Calculated properties

formula, symmetry, system, method, remark, result, experimental value
La2ScAlO6, No. 148, -, DFT-LDA, -, crystallographic density Dx 6.372 g/cc; ⟨dNN⟩ 2.008 Å; lattice parameter along the a axis 5.513 Å; c-axis lattice parameter 13.24 Å; average nearest-neighbor distance at the 6-coordinate Sc site 2.049 Å, -
PtAsF, -, free-standing 2D crystal, r2SCAN meta-GGA, doubtful, ionization energy 6.33 eV, -
Re2S3Te, P3m1, -, DFT (PBEsol), -, net magnetization 0.06 μB per atom, -
In2AlSb3, No. 119, "(001) in-plane biaxial strain of +1%, no out-of-plane cell relaxation", WC, -, computed VBM–CBM gap 0.00 eV, -
CuTlC2O6, R-3, -, MACE-MPA-0 (machine-learned potential), -, V/N 11.5 A^3/atom, -
zinc telluride, No. 186, -, DFT (PBEsol), without LO-TO splitting, highest Γ-point phonon frequency 196 cm⁻¹, "ZnTe (zinc blende, F-43m): highest zone-centre phonon 177 cm⁻¹ (single crystal, 300 K, off-resonance Raman)"
GeSb2Se2Te2, -, "free-standing 2D crystal, ε_biax = -1.5% in plane", PET-OMAD-S (machine-learned potential), -, strain energy Es 2.063 meV/atom; avg. in-plane σ2D (tension > 0) -1.058 N/m, -
ZrSe2, P21/c, -, GFN1-xTB (tight binding), -, Debye temperature (elastic) 243.9 K, -
CuCd, No. 221, +1.5% equibiaxial strain in (001), optB88-vdW, -, lowest zone-center optical phonon frequency (negative if imaginary) 143.5 cm⁻¹, -
beta-quartz silica, -, +3% equibiaxial strain in (0001), PET-OMat-S (machine-learned potential), -, V/N 14.3 A^3/atom, unstrained SiO2 (P6222): volume 13.23 Å³/atom (diffraction)
Bi2Se3, -, sheet, DFT (PBEsol), without LO-TO splitting, highest Γ-point phonon frequency 183 cm⁻¹, -
Al4N2PAs, No. 44, -, PBE+D3(BJ), -, crystallographic density Dx 2.625 g/cc; ⟨dNN⟩ 2.102 Å; lattice parameter along the a axis 3.601 Å; cell parameter along the b axis 13.19 Å; c-axis lattice parameter 6.442 Å; average nearest-neighbor distance at the 3-coordinate Al site 2.114 Å, -
SnGeSeTe, No. 31, +3% equibiaxial strain in (010), DFT-LDA, -, computed VBM–CBM gap 0.54 eV, -
3C-germanium carbide, -, -, GFN1-xTB (tight binding), without LO-TO splitting, highest Γ-point phonon frequency 600 cm⁻¹, -
K6ZnS4, No. 186, -, PBE+U, -, V/N 29.4 A^3/atom, -
high-temperature tetragonal lanthanum cuprate, -, [001] axis strained uniaxially by +1%, r2SCAN meta-GGA, -, mean lateral strain ε_lat -0.289 %, -
PbSnI6, No. 146, [11-20] axis strained uniaxially by -2.4%, PBE0@PBE, -, computed minimum direct band gap 2.082 eV, -
VAl2F9, Cmcm, -, PBE+U, -, formation energy from the elements -3.65 eV/atom, -
LuNbO4, P-4m2, -, DFT (PBE), doubtful, electron band mass 0.63 m_0, -
CaSrTi2O6, Pmm2, -, DFT (PBE), -, V/N 12.3 A^3/atom, -
Pb3SnTi2O9, No. 123, -, r2SCAN meta-GGA, -, V/N 12.7 A^3/atom, -
pyrochlore Bi2Sn2O7, Fd-3m, -, MACE-MPA-0 (machine-learned potential), -, V/N 14.0 A^3/atom, -
lithium scandate, No. 92, -, optB88-vdW, -, directional harmonic mean hole mass ⟨1/mh*⟩⁻¹ 4.913 m_0, -
Cs2AuTlI6, No. 123, -, DFT (PBE), -, V/N 45.4 A^3/atom, -